Calculated properties

[hybrid DFT (HSE06)] KNa₂PO₃S (space group Cm, #8): computed smallest direct gap = 5.680 eV
[r²SCAN+rVV10] Na₂TaSBr₅ (space group I4mm, #107): computed smallest direct gap = 1.774 eV
[HSE12s] In₃Ga₄P₄As₃ (space group R3m, #160): computed smallest direct gap = 0.847 eV, hole mass (harmonic mean over directions) = 0.211 m_e
[AM05] CsNaOsO₄ (space group I4̄, #82), biaxial ε_∥ = -0.5%, (100) plane: computed smallest direct gap = 1.187 eV
[hybrid DFT (HSE06)] Li₄OI₂ (space group I4/mmm, #139), constrained to the Li₄OBr₂ lattice: computed smallest direct gap = 5.801 eV
[GW (G0W0 from HSE06)] LiInTe2 (space group P-3m1), +0.75% uniaxial strain along [11-20]: computed smallest direct gap = 1.707 eV [experiment: unstrained LiInTe2 (tetragonal, I-42d): band gap = 1.5 eV (direct)]
[hybrid DFT (HSE06)] Be₂SnSiAs₄ (space group I4̄, #82), biaxial ε_∥ = -1.6%, (110) plane: computed smallest direct gap = 1.403 eV, energy relative to the unstrained cell = 5.875 meV/atom, mean in-plane stress, positive in tension = -2.931 GPa
[DD-RSH-CAM] chalcopyrite zinc silicon arsenide: computed smallest direct gap = 1.701 eV [experiment: smallest direct gap = 2.13 eV (chalcopyrite, 298 K)]
[DD-PBE0] BiTaO4 (space group Cm): computed smallest direct gap = 5.229 eV [experiment: BiTaO4 (P-1): band gap = 2.77 eV (powder, UV-visible diffuse reflectance)]
[HSE12s] GaSb (space group R-3m), +2% uniaxial strain along [0001]: computed smallest direct gap = 0.539 eV [experiment: unstrained GaSb (zincblende, F-43m): band gap = 0.75 eV (300 K)]
[hybrid DFT (HSE06)] ordered In₀.₂Ga₀.₈As (space group R3m, #160): computed smallest direct gap = 0.795 eV [experiment: In0.2Ga0.8As (alloy, F-43m): band gap = 1.13 eV (film, 300 K, direct; epitaxial single crystal on (100) GaAs, n = 1e17-1e18 cm-3, electroreflectance)]
[DFT-PBEsol] MgCd₅Te₆ (space group C222, #21), applied [010]–[001] shear of +4.5%: computed smallest direct gap = 0.788 eV
[r²SCAN50] In₂Ga₂As₃Sb (space group P3m1, #156) (remark: doubtful): computed smallest direct gap = 1.538 eV
[DFT (LDA)] InAl₃AsSb₃ (space group Cm, #8): computed smallest direct gap = 0.256 eV
[hybrid DFT (HSE06)] Lu4N2O3 (space group C2/m): computed smallest direct gap = 3.281 eV
[hybrid DFT (HSE06)] B8 magnesium telluride, biaxial ε_∥ = +0.5%, (0001) plane: computed smallest direct gap = 2.575 eV [experiment: unstrained MgTe (zincblende, F-43m): band gap = 3.4 eV (direct, low temperature)]
[HSE03] InAl₂P₃ (space group P3m1, #156): computed smallest direct gap = 2.564 eV
[DFT (LDA)] LaH₂Br (space group R3̄m, #166), P = 1.5 GPa: computed smallest direct gap = 2.629 eV
[hybrid DFT (HSE06)] K3InI4 (space group I4/mmm), +1% uniaxial strain along [100]: computed smallest direct gap = 2.885 eV
[DFT-PBEsol] Mg₂BN₂Cl (space group C2/c, #15): computed smallest direct gap = 3.827 eV
[hybrid DFT (HSE06)] Na₃Ag₃Sb₂ (space group R3̄m, #166): computed smallest direct gap = 1.032 eV, hole mass (harmonic mean over directions) = 0.306 m_e
[HLE16] AgCs₂AlF₆ (space group Fm3̄m, #225): computed smallest direct gap = 6.835 eV
[hybrid DFT (HSE06)] Cs₂PoI₆ (space group I4/m, #87): computed smallest direct gap = 2.485 eV
[HLE16] Y₂CN₂O₂ (space group P6₃/mmc, #194): computed smallest direct gap = 5.220 eV